compound  symmetry  case  functional  remark  result  measured
orthorhombic ordered Hf₀.₅Zr₀.₅Se₂  Cmmm, orthorhombic  -  SCAN  -  ΔE (vs. P4̄m2 phase) -173.5 meV per atom  -
platinum diselenide (PtSe₂)  -  freestanding sheet  PBEsol  -  ionisation energy 5.72 eV  -
orthorhombic InAl₂P₃  Cmc2₁, orthorhombic  (001) biaxial strain, ε = -0.75%  HSE06@PBE  -  calculated energy band gap 2.55 eV  -
hexagonal Nb₄VC₂N₃  P6̄m2, hexagonal  -  PBE  -  calculated energy band gap 0.00 eV  -
trigonal NbWC  P3m1, trigonal  -  PBE  -  heat of formation -0.35 eV/atom  -
rhombohedral SrGa₂TiO₆  R32, rhombohedral  using the SrAl₂TiO₆ cell parameters  r2SCAN  doubtful  hole effective mass mh* harmonically averaged over directions 1.738 m_0  -
A15 Ti₃Sb  -  uniaxial [110] strain of -2%  PET-OMAD-S (machine-learned potential)  -  strain energy Es 1.773 meV per atom; uniaxial stress (+ tensile, − compressive) -1.724 GPa  -
rhombohedral ordered Hf₀.₂Zr₀.₈N  R3̄m, rhombohedral  (0001) biaxial strain, ε = +2%  PBE  -  electronic density of states near the Fermi level (within about 0.2 eV) 0.341 states/eV per atom; strain energy Es 12.21 meV per atom; mean biaxial stress (tension positive) 8.310 GPa  -
rhombohedral antimony triiodide  R3̄, rhombohedral  (0001) biaxial strain, ε = +1%  PET-OMat-S+D3(BJ) (machine-learned potential)  -  strain energy Es 0.717 meV per atom; mean biaxial stress (tension positive) 0.261 GPa  -
Cd2HgS3  I-4m2  -2% biaxial strain in the (001) plane  Stillinger-Weber (force field)  -  lowest optical-branch frequency at the BZ center (negative for an imaginary mode) 81.56 1/cm  -
hexagonal ZrReSe₄  P6̄m2, hexagonal  uniaxial [112̄0] strain of +1.6%  PBE+D3(BJ)  -  electronic density of states near the Fermi level (within about 0.2 eV) 0.590 states/eV per atom; strain energy Es 0.224 meV per atom; uniaxial stress (+ tensile, − compressive) 0.680 GPa  -
trigonal GaAl₂N₃  P3m1, trigonal  sheared by +4.5% between the [112̄0] and [11̄00] axes  PBEsol  -  lowest optical-branch frequency at the BZ center (negative for an imaginary mode) 143.1 1/cm; mean electronic dielectric constant ε∞ 5.001; directionally averaged long-wavelength refractive index 2.236  GaAl2N3 (alloy, P63mc): refractive index = 2.174 (film, in the basal plane, prism coupling at 632.8 nm)
monoclinic AgGaSeTe  Cc, monoclinic  (001) biaxial strain, ε = +1.2%  PBE  doubtful: the gap is so narrow that the bands may be inverted  me* 0.05 m_0  -
trigonal PbSi₅C₆  P3m1, trigonal  -  PBE+D3(BJ)  doubtful: it includes the strain energy of another functional's geometry  heat of formation 0.15 eV/atom  -
hexagonal tungsten sulfoselenide (WSeS)  P6̄m2, hexagonal  uniaxial [112̄0] strain of -0.75%  PBE+D3(BJ)  -  lattice parameter c 24.97 Å; theoretical density 8.816 g/cc; mean nearest-neighbour distance 2.459 Å; distance from sulfur to the closest atom in its first coordination shell 2.409 Å; maximum first-shell bond length around sulfur 2.422 Å; average lateral strain 0.123 %  -
monoclinic Pr₂NiPtO₆  P2₁/c, monoclinic  -  PBE+U  -  heat of formation -2.49 eV/atom  -